First-principles data

Q: What does DFT-PBE give for ordered Cd₀.₇₅Hg₀.₂₅Te (No. 6) (+3% uniaxial deformation along [010], cell otherwise fixed) (remark: doubtful)?
A: The total energy per atom referenced to zero strain is 4.954 meV per atom.

Q: What does DFT (LDA) give for a two-dimensional (2D) nanosheet of ScSbSeTe₂ (uniaxial strain of -0.5% parallel to the shortest primitive vector) (remark: doubtful)?
A: The ionisation energy is 6.01 eV.

Q: What does PET-OMat-S (machine-learned potential) give for a sheet of WS2 (+1.6% uniaxial strain in its plane, at right angles to a shortest lattice vector)?
A: The total energy per atom referenced to zero strain is 2.829 meV per atom and the uniaxial stress (tension positive) is 1.975 N/m.

Q: What does CHGNet 0.3.0+D3(BJ) (machine-learned potential) give for LaBiAl₂O₆ (No. 155) (biaxially strained by -1.5% in the (0001) plane)?
A: The atomic volume is 10.7 Å3/atom.

Q: What does HSE06@PBE give for Zn2SSe (P3m1) (+1.5% biaxial strain in the (0001) plane)?
A: The computed minimum direct energy gap is 2.361 eV.

Q: What does GFN1-xTB (tight binding) give for AlB6N4As3 (Cm)?
A: The computed Eg is 0.00 eV.

Q: What does PET-OMAD-S (machine-learned potential) give for Ge₅HfN₈ (No. 6)?
A: The lowest optical-branch frequency at the BZ center (negative for an imaginary mode) is 67.83 cm^-1.

Task: estimate the DFT-r2SCAN result for Li₆VCr₂F₁₈ (No. 164).
Answer: magnetic moment 0.18 μ_B/atom

Q: What does DFT-PBE give for Au₂PdSn₂Sb (No. 115) (constrained to the Au₂InSn₂Sb lattice) (remark: doubtful)?
A: The DOS near EF (about ±0.2 eV) is 0.458 states/eV per atom.

Task: estimate the PBE+D3(BJ) result for ordered In₀.₅Ga₀.₅Bi (No. 156).
Answer: atomic volume 35.0 Å3/atom

Q: What does PET-MAD-S 1.6+D3(BJ) (machine-learned potential) give for In3Ga2PAs4 (Imm2) (+4.5% shear strain between [001] and [010])?
A: The total energy per atom referenced to zero strain is 6.590 meV per atom and the shear stress is 1.895 GPa.

Q: What does DFT-PBE give for CrMn₃Zn₄ (No. 123) (remark: not the ground state; doubtful)?
A: The DOS near EF (about ±0.2 eV) is 0.478 states/eV per atom and the spin polarization near the Fermi level is -27.23 %.

Task: estimate the MACE-MPA-0 (machine-learned potential) result for ScBPAs (No. 160).
Answer: formation energy from the elements -0.27 eV atom⁻¹

Task: estimate the DFT-PBEsol result for Sr2PdO3 (Immm) (+2% uniaxial strain along [001]) (remark: doubtful: the gap is so narrow that the bands may be crossed or inverted).
Answer: computed Eg 0.08 eV

Task: estimate the DFT-PBE result for cubic perovskite lead zirconate.
Answer: computed Eg 2.43 eV

Task: estimate the rev-vdW-DF2 result for SnCdO₂ (No. 99) (at a pressure of 1 GPa).
Answer: atomic volume 18.3 Å3/atom

Task: estimate the DFT-r2SCAN result for Rb₂PbCdCl₆ (No. 123) (remark: doubtful: it includes the strain energy of another functional's geometry).
Answer: formation energy from the elements -1.70 eV atom⁻¹

Q: What does DFT-PBE give for NiCu₄Al₂ (No. 160) (biaxially strained by +1.5% in the (0001) plane)?
A: The lattice strain perpendicular to the (0001) planes is -0.992 %.

When unstrained MnS (alabandite, Fm-3m) is measured, the density is 4.054 g/cm³.
Q: What does DFT-PBE give for manganese sulfide (No. 166) (-0.8% [0001] uniaxial strain)?
A: The unit-cell edge length a is 3.651 angstrom, the lattice constant c is 8.750 angstrom, the ρ_calc is 4.291 g/cm3, the average distance from each atom to its closest neighbor is 2.563 angstrom, the shortest Mn–neighbor distance in the first coordination shell is 2.563 angstrom and the maximum first-shell bond length around manganese is 2.563 angstrom.

Q: What does DFT-PBEsol give for a sheet of Sn2GeSe6?
A: The computed minimum direct energy gap is 0.778 eV.

Q: What does DFT-PBEsol give for In4GaP4As (Cm) (+2% biaxial strain in the (001) plane)?
A: The effective mass of electrons is 0.03 mₑ.

Task: estimate the GW (G0W0 from PBE) result for germanium difluoride (No. 225).
Answer: computed minimum direct energy gap 5.849 eV

Q: What does HSE06@PBE give for potassium niobate (No. 38) (-1% [100] uniaxial strain)?
A: The computed Eg is 4.11 eV.

Task: estimate the DFT-PBE result for a two-dimensional (2D) nanosheet of TaMoTe₄.
Answer: E_vac − EF 4.96 eV

Task: estimate the AM05 result for SiO2 (C2/c) (remark: doubtful).
Answer: directionally averaged hole effective mass (harmonic mean) 2.117 mₑ

Measurements on Sr2CaMoO6 (P21/c) at ambient pressure find a band gap of 2.7 eV (powder, diffuse reflectance).
Task: estimate the DFT-PBEsol result for Sr₂CaMoO₆ (No. 225) (at a pressure of 1.5 GPa).
Answer: computed Eg 2.02 eV

Q: What does DFT-PBEsol give for TaVS₅ (No. 10) (at a pressure of 2 GPa)?
A: The DOS near EF (about ±0.4 eV) is 0.470 states/eV per atom.

In experiments on Cu2O (Pn-3m), the C44 is 12.1 GPa (pulse-echo), the Poisson's ratio is 0.455 (Cu2O type, Hill average from single-crystal elastic constants, ultrasonic pulse) and the longitudinal speed of sound is 4.5 km/s (single crystal).
Q: What does DFT (LDA) give for cuprite (cuprous oxide)?
A: The C44 is 3.29 GPa, the Voigt-Reuss-Hill Poisson ratio ν_VRH is 0.484 and the longitudinal sound speed in the polycrystalline material is 4.846 km s⁻¹.

Task: estimate the GFN1-xTB (tight binding) result for TiV2WN4 (Pmm2) (+1.6% biaxial strain in the (001) plane).
Answer: total energy per atom referenced to zero strain 7.827 meV per atom and mean in-plane stress (negative in compression) 8.977 GPa

Q: What does DFT-PBE give for ordered Ba₀.₅Ca₀.₅TiO₃ (No. 99) (remark: doubtful)?
A: The effective mass of electrons is 0.70 mₑ.

Task: estimate the DFT-PBE result for gamma-germanium nitride (+1% [110] uniaxial strain).
Answer: total energy per atom referenced to zero strain 1.151 meV per atom and σ (uniaxial, tension positive) 3.930 GPa

Q: What does PBE+D3(BJ) give for ordered AlSe₀.₅S₀.₅ (No. 187) (biaxially strained by +2.4% in the (0001) plane)?
A: The unit-cell edge length a is 3.724 angstrom, the lattice constant c is 15.82 angstrom, the ρ_calc is 2.885 g/cm3, the average distance from each atom to its closest neighbor is 2.407 angstrom, the shortest Al–neighbor distance in the first coordination shell is 2.363 angstrom and the maximum first-shell bond length around aluminum is 2.566 angstrom.